compound & symmetry & case & experimental value & theory & remark & result \\
\hline
TiPd3Al2 & P-3m1 & - & - & PET-OMat-S (machine-learned potential) & - & shear modulus (Hill average) 33.12 GPa; Young's modulus (Hill average) 92.48 GPa; elastic constant C11 215.6 GPa; elastic constant C12 125.8 GPa; elastic constant C13 103.7 GPa; elastic constant C33 236.9 GPa \\
InAl4AsSb4 & R3m & - & - & MACE-MPA-0 (machine-learned potential) & - & shear modulus (Hill average) 22.76 GPa; Young's modulus (Hill average) 59.30 GPa; elastic constant C11 83.93 GPa; elastic constant C12 33.25 GPa; elastic constant C13 30.59 GPa; elastic constant C33 94.15 GPa \\
Ti2NbMoN4 & P3m1 & - & - & SevenNet-l3i5 (machine-learned potential) & - & shear modulus (Hill average) 114.7 GPa; Young's modulus (Hill average) 303.4 GPa; elastic constant C11 461.0 GPa; elastic constant C12 204.1 GPa; elastic constant C13 155.1 GPa; elastic constant C33 614.9 GPa \\
Ge4SSeTe2 & P2/m & - & - & DFT (PBE) & - & shear modulus (Hill average) 41.76 GPa; Young's modulus (Hill average) 99.57 GPa; Poisson's ratio (Hill average) 0.192; longitudinal speed of sound in a polycrystal 4.410 km/s; transverse speed of sound in a polycrystal 2.723 km/s \\
MnFe2PdNi12 & R-3m & - & - & PET-OMat-S (machine-learned potential) & - & shear modulus (Hill average) 88.21 GPa; Young's modulus (Hill average) 227.1 GPa; elastic constant C11 323.2 GPa; elastic constant C12 118.7 GPa; elastic constant C13 94.72 GPa; elastic constant C33 340.1 GPa \\
mercuric fluoride & Fm-3m & lattice fixed to that of CdF2 & - & DFT (PBE) & - & shear modulus (Hill average) 19.43 GPa; Young's modulus (Hill average) 55.54 GPa; elastic constant C11 178.5 GPa; elastic constant C12 107.3 GPa; elastic constant C44 12.64 GPa \\
Ga2AlBN2As2 & P3m1 & - & - & MACE-MPA-0 (machine-learned potential) & - & shear modulus (Hill average) 35.76 GPa; Young's modulus (Hill average) 94.35 GPa; elastic constant C11 128.8 GPa; elastic constant C12 57.50 GPa; elastic constant C13 63.30 GPa; elastic constant C33 162.9 GPa \\
Hg3SeTe2 & I-4m2 & - & - & DFT (PBEsol) & doubtful & shear modulus (Hill average) 13.22 GPa; Young's modulus (Hill average) 36.11 GPa; elastic constant C11 68.15 GPa; elastic constant C12 27.71 GPa; elastic constant C13 39.45 GPa; elastic constant C33 53.71 GPa \\
Al2RuFeO6 & R3 & - & - & MACE-MPA-0 (machine-learned potential) & - & shear modulus (Hill average) 70.78 GPa; Young's modulus (Hill average) 187.8 GPa; elastic constant C11 309.4 GPa; elastic constant C12 155.6 GPa; elastic constant C13 116.8 GPa; elastic constant C33 246.8 GPa \\
HfSnS4 & Pc & - & - & PET-OMat-S (machine-learned potential) & - & shear modulus (Hill average) 36.30 GPa; Young's modulus (Hill average) 94.52 GPa; Poisson's ratio (Hill average) 0.302; longitudinal speed of sound in a polycrystal 4.740 km/s; transverse speed of sound in a polycrystal 2.526 km/s; elastic Debye temperature 306.0 K \\
ReSTe & F-43m & - & - & AM05 & - & shear modulus (Hill average) 45.38 GPa; Young's modulus (Hill average) 113.9 GPa; elastic constant C11 131.3 GPa; elastic constant C12 50.44 GPa; elastic constant C44 49.02 GPa; Poisson's ratio (Hill average) 0.255 \\
boron arsenide & P63/mmc & - & BAs (cubic, F-43m): Young's modulus 388 GPa (single crystal); BAs (zincblende, F-43m): shear modulus 128 GPa (single crystal, averaged) & rev-vdW-DF2 & doubtful & shear modulus (Hill average) 41.85 GPa; Young's modulus (Hill average) 102.4 GPa; elastic constant C11 341.1 GPa; elastic constant C12 96.32 GPa; elastic constant C13 -0.27 GPa; elastic constant C33 26.58 GPa \\
TiSiC2 & R3m & - & - & PET-MAD-S 1.6+D3(BJ) (machine-learned potential) & - & shear modulus (Hill average) 100.9 GPa; Young's modulus (Hill average) 256.8 GPa; elastic constant C11 373.2 GPa; elastic constant C12 99.76 GPa; elastic constant C13 92.63 GPa; elastic constant C33 375.7 GPa \\
MnAg & Pm-3m & lattice fixed to that of CdAg & - & SevenNet-0 (machine-learned potential) & - & shear modulus (Hill average) 6.66 GPa; Young's modulus (Hill average) 18.61 GPa; elastic constant C11 32.61 GPa; elastic constant C12 29.18 GPa; elastic constant C44 14.95 GPa; Poisson's ratio (Hill average) 0.398 \\
GeSSe & C2/m & - & - & PBE+D3(BJ) & - & shear modulus (Hill average) 21.37 GPa; Young's modulus (Hill average) 54.11 GPa; Poisson's ratio (Hill average) 0.266 \\
Ru5CuAl6 & Cmmm & - & - & PET-OMAD-S (machine-learned potential) & - & shear modulus (Hill average) 101.0 GPa; Young's modulus (Hill average) 256.6 GPa; Poisson's ratio (Hill average) 0.270; longitudinal speed of sound in a polycrystal 6.449 km/s; transverse speed of sound in a polycrystal 3.620 km/s; elastic Debye temperature 508.6 K \\
AgCuAl & P3m1 & - & - & MACE-MPA-0 (machine-learned potential) & - & shear modulus (Hill average) 33.99 GPa; Young's modulus (Hill average) 90.97 GPa; elastic constant C11 135.2 GPa; elastic constant C12 71.75 GPa; elastic constant C13 63.12 GPa; elastic constant C33 182.4 GPa \\
B2 TiZn & Pm-3m & - & - & DFT (LDA) & - & shear modulus (Hill average) 54.79 GPa; Young's modulus (Hill average) 145.4 GPa; elastic constant C11 163.0 GPa; elastic constant C12 128.8 GPa; elastic constant C44 113.2 GPa; Poisson's ratio (Hill average) 0.327 \\
MgCd2HgS4 & Amm2 & - & - & PET-MAD-S 1.6 (machine-learned potential) & - & shear modulus (Hill average) 15.50 GPa; Young's modulus (Hill average) 42.71 GPa \\
CdHgSe2 & R3m & - & - & MACE-MPA-0 (machine-learned potential) & - & shear modulus (Hill average) 12.82 GPa; Young's modulus (Hill average) 34.64 GPa; energy relative to the P3m1 structure -0.12 meV/atom; Poisson's ratio (Hill average) 0.351; longitudinal speed of sound in a polycrystal 2.962 km/s; transverse speed of sound in a polycrystal 1.419 km/s \\
HgZnSeTe & R3m & - & - & DFT (LDA) & - & shear modulus (Hill average) 17.95 GPa; Young's modulus (Hill average) 48.39 GPa; elastic constant C11 76.52 GPa; elastic constant C12 38.20 GPa; elastic constant C13 38.69 GPa; elastic constant C33 96.72 GPa \\
LiAlFe4Se8 & F-43m & - & - & SevenNet-l3i5 (machine-learned potential) & - & shear modulus (Hill average) 15.22 GPa; Young's modulus (Hill average) 42.63 GPa; elastic constant C11 88.70 GPa; elastic constant C12 62.85 GPa; elastic constant C44 16.97 GPa \\
wurtzite InN & P63mc & - & C12 104 GPa (wurtzite, 300 K); InN (P63mc): C11 225 GPa (film, grazing-incidence inelastic x-ray scattering), C13 108 GPa (film, grazing-incidence inelastic x-ray scattering), C33 265 GPa (film, grazing-incidence inelastic x-ray scattering) & DFT (PBE) & - & shear modulus (Hill average) 48.18 GPa; Young's modulus (Hill average) 126.3 GPa; elastic constant C11 183.0 GPa; elastic constant C12 86.24 GPa; elastic constant C13 71.00 GPa; elastic constant C33 182.1 GPa \\
scandium tantalate & P21/c & - & - & SevenNet-0 (machine-learned potential) & - & shear modulus (Hill average) 68.21 GPa; Young's modulus (Hill average) 179.9 GPa; Poisson's ratio (Hill average) 0.319; longitudinal speed of sound in a polycrystal 6.199 km/s; transverse speed of sound in a polycrystal 3.197 km/s; elastic Debye temperature 465.2 K \\
Hf3VO8 & Cmmm & - & - & PET-OMat-S (machine-learned potential) & - & shear modulus (Hill average) 107.4 GPa; Young's modulus (Hill average) 282.7 GPa; Poisson's ratio (Hill average) 0.316; longitudinal speed of sound in a polycrystal 6.509 km/s; transverse speed of sound in a polycrystal 3.378 km/s; elastic Debye temperature 514.0 K \\
Co2Cu & P-3m1 & - & - & PET-OMat-S (machine-learned potential) & - & shear modulus (Hill average) 77.73 GPa; Young's modulus (Hill average) 203.1 GPa; elastic constant C11 314.0 GPa; elastic constant C12 125.9 GPa; elastic constant C13 93.51 GPa; elastic constant C33 318.6 GPa \\
Ga2TeSe & P3m1 & - & - & PBEsol+D3 & - & shear modulus (Hill average) 18.57 GPa; Young's modulus (Hill average) 46.21 GPa; elastic constant C11 82.46 GPa; elastic constant C12 24.29 GPa; elastic constant C13 13.18 GPa \\
SrMgSe2 & R-3m & - & - & PET-OMat-S+D3(BJ) (machine-learned potential) & - & shear modulus (Hill average) 30.65 GPa; Young's modulus (Hill average) 77.38 GPa; elastic constant C11 90.06 GPa; elastic constant C12 36.79 GPa; elastic constant C13 35.33 GPa; elastic constant C33 93.12 GPa \\
WVGeSi3 & Cm & - & - & PET-MAD-S 1.6 (machine-learned potential) & - & shear modulus (Hill average) 152.9 GPa; Young's modulus (Hill average) 357.9 GPa; Poisson's ratio (Hill average) 0.171; longitudinal speed of sound in a polycrystal 6.884 km/s; transverse speed of sound in a polycrystal 4.338 km/s; elastic Debye temperature 599.3 K \\
SnSi3 & P-4m2 & - & - & PET-OMAD-S (machine-learned potential) & - & shear modulus (Hill average) 35.39 GPa; Young's modulus (Hill average) 91.07 GPa; elastic constant C11 126.7 GPa; elastic constant C12 34.52 GPa; elastic constant C13 53.40 GPa; elastic constant C33 104.8 GPa \\
SrZrPd2As2 & R3m & - & - & PET-OMat-S (machine-learned potential) & - & shear modulus (Hill average) 23.45 GPa; Young's modulus (Hill average) 63.47 GPa; elastic constant C11 132.2 GPa; elastic constant C12 60.03 GPa; elastic constant C13 48.10 GPa; elastic constant C33 89.28 GPa \\
YbZrS2F2 & P4mm & - & - & SevenNet-0 (machine-learned potential) & - & shear modulus (Hill average) 46.49 GPa; Young's modulus (Hill average) 122.2 GPa; elastic constant C11 164.9 GPa; elastic constant C12 66.41 GPa; elastic constant C13 85.13 GPa; elastic constant C33 186.5 GPa \\